DFT results

* tetragonal Al8Cr4Lu (I4/mmm), at a pressure of 4 GPa: DFT-PBE density of states within about 0.4 eV of the Fermi energy 0.732 states/eV per atom
* rhombohedral ordered In0.8Ga0.2Sb (R3m), ε_[11-20] = +0.5%, uniaxial: PET-OMAD-S (machine-learned potential) strain energy per atom 0.140 meV atom⁻¹, uniaxial stress (tension positive) 0.269 GPa
* monoclinic SnZnO2 (Pm), at a pressure of 4 GPa: DFT-r2SCAN theoretical energy gap 0.00 eV
* tetragonal Ni3PtCo3Fe (P4mm), ε_[001] = +2%, uniaxial: DFT-PBE density of states within about 0.2 eV of the Fermi energy 1.053 states/eV per atom, near-E_F spin polarization -66.05 %, largest atomic spin magnetic moment 2.796 μB, strain energy per atom 2.436 meV atom⁻¹, uniaxial stress (tension positive) 3.454 GPa
* rhombohedral LuRbSe2 (R-3m), ε_[0001] = -1.5%, uniaxial: DFT-PBEsol strain energy per atom 1.281 meV atom⁻¹, uniaxial stress (tension positive) -0.950 GPa
* HfGeO4 (P21212): MACE-MPA-0+D3(BJ) (machine-learned potential) bulk modulus K 189 GPa; vs experiment: HfGeO4 (I41/a): bulk modulus = 242 GPa (high-pressure angle-dispersive powder X-ray diffraction)
* NiCuSn2 (P-3m1), on the lattice of AuCuSn2: DFT-PBEsol mean NN distance 2.674 Å, average Ni-site bond length (8 nearest neighbors) 2.694 Å
* cubic cerium monoxide (CeO) (Fm-3m), -1% biaxial strain parallel to (111): PBE+SOC mean magnitude of the group velocity on the Fermi surface 1.617 10⁵ m/s
* tetragonal AgYTe2 (P-421m), ε_[110] = -2%, uniaxial: DFT-PBEsol (remark: doubtful) ε_∞ (isotropic average) 12.28, mean long-wavelength refractive index 3.504
* trigonal ordered AlP0.5As0.5 (P3m1): GFN1-xTB (tight binding) bulk modulus K 69 GPa
* wurtzite aluminium phosphide, at a pressure of 1.5 GPa: DFT-PBEsol theoretical direct gap E_g,dir 2.386 eV; vs experiment: AlP (F-43m) at ambient pressure: smallest direct gap = 3.6 eV (298 K)
* hexagonal close-packed elemental silver: optB86b-vdW wavenumber of the lowest-lying optical phonon at the Brillouin zone centre (negative if imaginary) 69.19 1/cm
* hexagonal ordered Ta0.5Nb0.5C (P-6), ε_[0001] = +0.75%, uniaxial: DFT-PBE average volume per atom 12.2 Å³ per atom
* trigonal ZrTaN2 (P3m1), at a pressure of 6 GPa: DFT-PBE average volume per atom 13.8 Å³ per atom
* Li2CoGeO4 (P2/m), +1% uniaxial strain along [010]: DFT-PBEsol density of states within about 0.2 eV of the Fermi energy 0.369 states/eV per atom, near-E_F spin polarization -99.63 %, largest atomic spin magnetic moment 2.476 μB, strain energy per atom 0.759 meV atom⁻¹, uniaxial stress (tension positive) 2.760 GPa
* orthorhombic HfWSi2O8 (Imm2), +1% biaxial strain parallel to (001): PET-OMat-S (machine-learned potential) strain energy per atom 2.386 meV atom⁻¹, mean in-plane normal stress in the tension-positive convention 3.637 GPa